crystal & space group & system & method & volume [Å³/atom] & experimental value \\
\hline
orthorhombic Sn$_{3}$Ge$_{3}$Pb$_{4}$ & #44 & - & LAK & 37 & - \\
orthorhombic SbTaCl$_{8}$ & #65 & at 2 GPa & optB88-vdW & 25 & - \\
orthorhombic MoCrO$_{4}$ & #35 & - & PBE & 11 & - \\
orthorhombic Hf$_{4}$CN$_{3}$ & #65 & -1% biaxial strain in the (001) plane & PBE & 12 & - \\
rhombohedral SrCN$_{2}$ & #166 & - & PET-OMat-S (machine-learned potential) & 11 & - \\
rhombohedral GaAl$_{3}$N$_{4}$ & #166 & -0.75% biaxial strain in the (11-20) plane & PBE & 9 & - \\
tetragonal GaAlP$_{2}$ & #115 & +3% uniaxial strain along [100] & PBEsol & 21 & - \\
tetragonal PbSnCdSe$_{3}$ & #107 & at 4 GPa & PBEsol & 24 & - \\
trigonal AgInAsCl & #156 & -1% biaxial strain in the (0001) plane & r2SCAN+rVV10 & 27 & - \\
tetragonal FeNi$_{3}$AgAl$_{3}$ & #99 & - & WC & 12 & - \\
monoclinic Sn$_{3}$GeO$_{4}$ & #8 & - & rVV10 & 18 & - \\
6H-SiC & #186 & -1.6% biaxial strain in the (0001) plane & GFN1-xTB (tight binding) & 11 & unstrained SiC (6-layer polytype, P63mc): volume = 10.36 Å³/atom (diffraction) \\